First-principles data

| compound | functional | longitudinal velocity of sound [km s⁻¹] | shear wave velocity [km s⁻¹] | Debye temperature [K] | experiment |
|---|---|---|---|---|---|
| griceite (LiF) | DFT-PBEsol | 7.27 | 4.41 | 721 | longitudinal speed of sound = 7.323 km/s (isotropic speed), transverse speed of sound = 4.31 km/s, Debye temperature = 732 K (measured at about half the Debye temperature) |